Compound  Symmetry  System  Theory  Bulk modulus B [GPa]  experiment
Hf-Os-Au compound Hf4Os3Au  Im-3m  -  DFT-r2SCAN  213  -
C5TaTc4WZr4  Pmmn  -  DFT-r2SCAN  267  -
P2O5 (phosphorus pentoxide)  P21/m  -  r2SCAN+rVV10  37  P2O5 (amorphous): bulk modulus 24.8 GPa (293 K)
Ir2O12RuSiTi2  Cmmm  -  r2SCAN+U  267  -
ScNi5  P63mc  -  DFT-r2SCAN  172  -
Fe2O3 (ferric oxide)  C2/m  -  r2SCAN+U  156  Fe2O3 (hematite, R-3c): bulk modulus 207 GPa (298 K, adiabatic, polycrystalline average)
hafnium cadmium boride Hf2CdB3  R-3m  -  DFT-r2SCAN  166  -
zirconium germanide Zr2Ge  I4/mcm  -  DFT-r2SCAN  127  -
B3 beryllium sulfide  -  -  DFT-r2SCAN  98  bulk modulus 105 GPa
Li3AsO4  Pmn21  -  DFT-r2SCAN  71  -
C3Mo2N2Ti3  P63/mmc  -  DFT-r2SCAN  317  -
holmium silver oxide HoAgO2  R-3m  -  DFT-r2SCAN  121  -
titanium cobalt nitride Ti3CoN  Pm-3m  -  DFT-r2SCAN  183  -
Mg-Co compound Mg3Co2  P4132  -  DFT-r2SCAN  74  -
V25O32  P1  -  r2SCAN+U  178  -
La-Co-Ni compound La2Co15Ni2  R-3m  -  DFT-r2SCAN  138  -
cadmium indium tin antimonide CdIn2SnSb4  P2221  -  r2SCAN+rVV10  45  -
Y-Mn-Ga compound YMnGa  P4/nmm  -  DFT-r2SCAN  72  -
aeschynite-type CrDyO6W  -  -  r2SCAN+U  186  -
AlFeMo2Na2O10  P-1  -  r2SCAN+U  66  -
BaCuFeO5Y  I4/mmm  -  r2SCAN+U  136  -
FeO  P21/c  -  r2SCAN+U  100  FeO (wüstite, Fm-3m): bulk modulus 154 GPa (298 K, Drickamer press XRD compression)
ordered In0.125Ga0.875As  F-43m  -  DFT-r2SCAN  70  -
Y3Sc(OH)12  Pm  -  r2SCAN+rVV10  89  -
Cu2MnSnO4  P2/m  -  r2SCAN+U  133  -
Li-Mn-Pd compound LiMnPd2  P-6m2  -  DFT-r2SCAN  91  -
As2Te3 (arsenic telluride)  Cmc21  -  r2SCAN+D4  12  As2Te3 (C2/m): bulk modulus 24 GPa (powder, high-pressure X-ray diffraction)
Fe-Pd-Cu-Al compound Fe2Pd3CuAl6  P-3m1  -  DFT-r2SCAN  152  -
tantalum osmium carbide TaOs8C  Cmcm  -  DFT-r2SCAN  395  -
Fe3GaN4  I-42m  -  DFT-r2SCAN  176  -
scandium platinum antimonide Sc5Pt2Sb  I4/mcm  treated as non-magnetic  DFT-r2SCAN  88  -
Mn-Ga compound MnGa  Pmma  -  DFT-r2SCAN  89  -